BaSc2S4O12 (space group P-1) (on the lattice of BaSc2Se4O12) was studied in mBEEF, where its calculated band gap equals 4.15 eV.
Within PBEsol, PbMn2Cl6 (space group P-31m) is found to have a largest spin moment on one atom of 4.400 μB.
NbCu3 (space group Fm-3m) was studied in r²SCAN, where its density of states within about 0.2 eV of the Fermi level equals 0.356 states/eV per atom, its mean Fermi velocity equals 4.217 10⁵ m/s, its shear modulus (Hill average) equals 53.66 GPa, its Young's modulus (Hill average) equals 146.1 GPa, its elastic constant C11 equals 202.5 GPa and its elastic constant C12 equals 162.3 GPa.
InSbSSe2 (space group P3m1) (+1% uniaxial strain along [11-20], other dimensions held) was studied in r2SCAN+rVV10, where its calculated band gap equals 0.60 eV.
Within PET-OMAD-S (machine-learned potential), LuPd3Au (space group P1) (P1-type order, 44% pairs of dissimilar atoms) is found to have a transverse speed of sound in a polycrystal of 1.833 km/s and an elastic Debye temperature of 240.5 K.
Mn5Co6Si (space group Immm) ((001) biaxial strain, ε = +4.5%) was studied in PBEsol, where its lattice constant a equals 4.130 Å, its lattice constant b equals 5.855 Å, its lattice constant c equals 11.50 Å, its density equals 7.837 g/cm³, its mean distance to the nearest neighbour equals 2.401 Å and its shortest distance from Si to its first shell of neighbours equals 2.388 Å.
Y3PtAg2 (space group P4/mmm) was studied in MACE-MPA-0 (machine-learned potential), where its shear modulus (Hill average) equals 30.28 GPa, its Young's modulus (Hill average) equals 79.69 GPa, its elastic constant C11 equals 110.6 GPa, its elastic constant C12 equals 52.12 GPa, its elastic constant C13 equals 53.38 GPa and its elastic constant C33 equals 110.7 GPa.
Within PBEsol, SrCaSnPbTe4 (space group P2/m) is found to have a formation energy of -0.97 eV/atom.
Within PET-OMat-S (machine-learned potential), InHfTi2N4 (space group P2/m) is found to have a formation energy of -1.10 eV/atom.
CsCrTe2 (space group R3m) (at p = 1.5 GPa) was studied in MN15, where its magnetic moment equals 0.75 μB/atom.
thortveitite (Sc2Si2O7) (space group C2/m) (at p = 2.5 GPa) was studied in PBEsol (remark: doubtful), where its hole mass (harmonic mean over directions) equals 3.003 m_e.
Within MS1, A15 Mo3Pt (space group Pm-3n) is found to have a volume of 15.3 Å³/atom. Experimentally, it has a volume of 15.50 Å³/atom (diffraction).
Within HSEsol, NbRu5Al4 (space group P4/mmm) is found to have an elastic constant C33 of 426.3 GPa, an elastic constant C44 of 119.1 GPa, a Poisson's ratio (Hill average) of 0.270, a longitudinal speed of sound in a polycrystal of 6.925 km/s, a transverse speed of sound in a polycrystal of 3.885 km/s and an elastic Debye temperature of 541.1 K.
Within LDA, NbWTe5 (space group P21/m) is found to have a density of states within about 0.4 eV of the Fermi level of 0.399 states/eV per atom.
Within DD-RSH-CAM, KC2N2I (space group C2/m) (+1% [010] uniaxial strain) is found to have a calculated smallest direct gap of 8.122 eV.
NaLiV2Se3S (space group C2/m) ((001) biaxial strain, ε = +3%) was studied in r²SCAN, where its hole mass (harmonic mean over directions) equals 1.273 m_e, its energy relative to the unstrained cell equals 13.86 meV/atom and its mean in-plane stress, positive in tension equals 4.015 GPa.
Mg3Pt2In2 (space group R-3m) was studied in HSE06, where its density of states within about 0.2 eV of the Fermi level equals 0.243 states/eV per atom, its shear modulus (Hill average) equals 27.85 GPa, its Young's modulus (Hill average) equals 76.03 GPa, its elastic constant C11 equals 161.5 GPa, its elastic constant C12 equals 120.9 GPa and its elastic constant C13 equals 38.39 GPa.
Cu2CoCrO4 (space group P-3m1) (120° spiral spin structure) was studied in PBEsol, where its magnetic moment equals 0.00 μB/atom.
Within HSE06, AlInPSb (space group Pm) (remark: doubtful: it includes the strain energy of another functional's geometry) is found to have a formation energy of -0.32 eV/atom.
Within r²SCAN, Fe4CoAl5 (space group P4/mmm) (remark: doubtful: it includes the strain energy of another functional's geometry) is found to have a formation energy of -0.23 eV/atom.
PdPtSn2S6 (space group Cm) was studied in r2SCAN-L (remark: doubtful: it includes the strain energy of another functional's geometry), where its formation energy equals -0.43 eV/atom.
Within SOGGA11, PbH3BrClF (space group Pnma) is found to have a hole mass (harmonic mean over directions) of 3.602 m_e.
Within r²SCAN, LaYTa2O8 (space group C2) ((001) biaxial strain, ε = -1%) is found to have a calculated band gap of 4.54 eV.
Within PBEsol, TiMnO4 (space group P21/c) (-2% biaxial strain in the (001) plane) is found to have a volume of 9.5 Å³/atom.